DFT results

1. tetragonal indium aluminum nitride (InAlN₂) (space group #122): r²SCAN volume 12.7 Å3/atom
2. trigonal barium strontium titanium oxide (BaSr₂Ti₃O₉) (space group #164), (0001)-plane biaxial strain: +1%: rigid-ion Morse (force field) volume 12.5 Å3/atom
3. tetragonal intermetallic RhAuPb₄ (space group #97), (001)-plane biaxial strain: +1%: GGA-PBE volume 25.0 Å3/atom
4. In2Ga3AlP6 (space group P3m1): GFN1-xTB (tight binding) volume 23.4 Å3/atom
5. MoSeS (space group C2/m), -1% biaxial strain in the (100) plane: GFN1-xTB (tight binding) (remark: doubtful: it relaxed to a cell whose proportions differ from the given one's by over 8%) volume 18.7 Å3/atom
6. hexagonal boron arsenide (space group #194): LDA volume 17.6 Å3/atom [expt.: BAs (F-43m): volume 13.63 Å³/atom (diffraction)]
7. tetragonal SnIn₂S₂Te₂ (space group #119): GGA-PBE volume 28.3 Å3/atom
8. trigonal Cd₃SeTe₂ (space group #164), at p = 4.5 GPa: GGA-PBEsol volume 23.9 Å3/atom
9. cubic Be₄TeSe₇ (space group #216): MACE-MPA-0 (machine-learned potential) volume 24.7 Å3/atom
10. D022 VPt3 (space group I4/mmm): MACE-MPA-0 (machine-learned potential) (remark: not the ground state) volume 15.0 Å3/atom [expt.: volume 14.58 Å³/atom (diffraction)]
11. rhombohedral magnesium cadmium zinc oxide (Mg₂CdZn₂O₅) (space group #160), (101̄0)-plane biaxial strain: +0.75%: GGA-PBE volume 13.2 Å3/atom
12. rock-salt titanium monoboride (space group #225): MACE-MPA-0 (machine-learned potential) volume 11.4 Å3/atom [expt.: TiB (Pnma): volume 10.67 Å³/atom (diffraction)]
13. tetragonal strontium zirconium niobium oxide (Sr₂ZrNbO₆) (space group #87): AM05 volume 13.4 Å3/atom
14. tetragonal tungsten molybdenum oxide (W₃MoO₁₂) (space group #123), [100] axis strained uniaxially by -3%: GGA-PBEsol volume 13.4 Å3/atom
15. hexagonal CsMgCl3 (space group P63/mmc), +0.75% uniaxial strain along [0001]: r²SCAN+rVV10 volume 27.4 Å3/atom
16. orthorhombic hafnium nickel silicide (Hf₃Ni₂Si₃) (space group #63), (010)-plane biaxial strain: -0.8%: GGA-PBEsol volume 14.7 Å3/atom [expt.: unstrained Hf3Ni2Si3 (Cmcm): volume 15.35 Å³/atom (diffraction)]
17. hexagonal La₃Ag₃Si₂Ge (space group #174), (0001)-plane biaxial strain: +0.5%: PET-OMAD-S (machine-learned potential) volume 22.0 Å3/atom
18. Ta2NbC3 (space group I4/mmm): PET-OMat-S (machine-learned potential) volume 11.3 Å3/atom
19. MgCaO2 (space group R-3m), -1% biaxial strain in the (11-20) plane: GGA-PBE volume 11.8 Å3/atom
20. thiospinel CuTi2S4 (space group Fd-3m), +1% biaxial strain in the (001) plane: GFN1-xTB (tight binding) volume 18.0 Å3/atom [expt.: unstrained CuTi2S4 (Fd-3m): volume 17.89 Å³/atom (293 K, diffraction)]
21. cubic intermetallic Co₂FeGa (space group #225): MACE-MPA-0 (machine-learned potential) volume 11.8 Å3/atom [expt.: volume 11.80 Å³/atom (diffraction)]
22. HfZrGeSiO8 (space group I-4), -1.6% uniaxial strain along [001]: GGA-PBE volume 10.3 Å3/atom
23. monoclinic intermetallic Mg₁₀TlIn (space group #5): PET-MAD-S 1.6 (machine-learned potential) volume 22.7 Å3/atom
24. orthorhombic intermetallic VAg₄Cd (space group #36): GGA-PBE volume 18.6 Å3/atom